First-principles data

- CuNiGaF6 (P321): PBE+U volume per atom 12.1 A^3/atom
- Ga2AsSb (P3m1): LDA volume per atom 25.3 A^3/atom
- ordered W0.4Mo0.6N (P-6m2), +0.8% biaxial strain in the (0001) plane: PBEsol volume per atom 10.1 A^3/atom
- ordered In0.75Ga0.25Sb (Amm2): PBE volume per atom 35.3 A^3/atom
- ordered Hf0.75Zr0.25O2 (P-4m2), +2% biaxial strain in the (100) plane: PBE volume per atom 11.6 A^3/atom
- WGeSiO6 (P2), -0.8% biaxial strain in the (010) plane: rev-vdW-DF2 volume per atom 16.8 A^3/atom
- AgCrHfS4 (P2/m): PET-OMat-S (machine-learned potential) volume per atom 20.5 A^3/atom
- V10Ge3Si3 (P-62m): SevenNet-0 (machine-learned potential) volume per atom 13.7 A^3/atom
- ordered Ga0.5Al0.5N (P3m1): PET-OMAD-S (machine-learned potential) volume per atom 10.9 A^3/atom
- PtSi (P2_13): SevenNet-0 (machine-learned potential) volume per atom 15.1 A^3/atom; vs measured: PtSi (Pnma): volume = 14.79 Å³/atom (diffraction)
- Al6P3As2Sb (P3m1): PET-OMAD-S (machine-learned potential) volume per atom 22.5 A^3/atom
- SnSi7 (R3), -3% biaxial strain in the (11-20) plane: PET-OMat-S (machine-learned potential) volume per atom 19.1 A^3/atom
- GaAlAsSb (P3m1), +1.6% biaxial strain in the (0001) plane: PBE+D3(BJ) volume per atom 26.4 A^3/atom
- T′-La2CuO4, +1% uniaxial strain along [100]: PET-OMAD-S (machine-learned potential) volume per atom 14.3 A^3/atom; vs measured: unstrained La2CuO4 (Cmce): volume = 13.63 Å³/atom (diffraction)
- SnBi2Se2S (Imm2), -0.5% uniaxial strain along [010]: PBE volume per atom 27.4 A^3/atom
- PdNi3GeSi (Pmma), at 1.5 GPa: PET-OMat-S (machine-learned potential) volume per atom 12.4 A^3/atom
- Li2TaNbO6 (R3), at 6 GPa: PBE volume per atom 10.4 A^3/atom
- Mo2V2S5Se3 (P3m1): PBE+D3(BJ) volume per atom 17.8 A^3/atom
- NbBSi2 (R3m): PBEsol volume per atom 13.6 A^3/atom
- InB7N8 (Amm2), at 4 GPa: LDA volume per atom 8.9 A^3/atom
- alpha-NiS (P6_3/mmc), +1.2% biaxial strain in the (0001) plane: r2SCAN volume per atom 13.3 A^3/atom; vs measured: unstrained NiS (P63/mmc): volume = 13.60 Å³/atom (diffraction)
- ordered AlP0.5As0.5 (R3m), +0.5% uniaxial strain along [0001]: GFN1-xTB (tight binding) volume per atom 21.5 A^3/atom
- ordered Ge0.5Si0.5O2 (P2_1/c), +1.5% uniaxial strain along [001]: PET-MAD-S 1.6+D3(BJ) (machine-learned potential) volume per atom 8.5 A^3/atom
- ZnGa6SiN8 (Pm): GFN1-xTB (tight binding) volume per atom 12.7 A^3/atom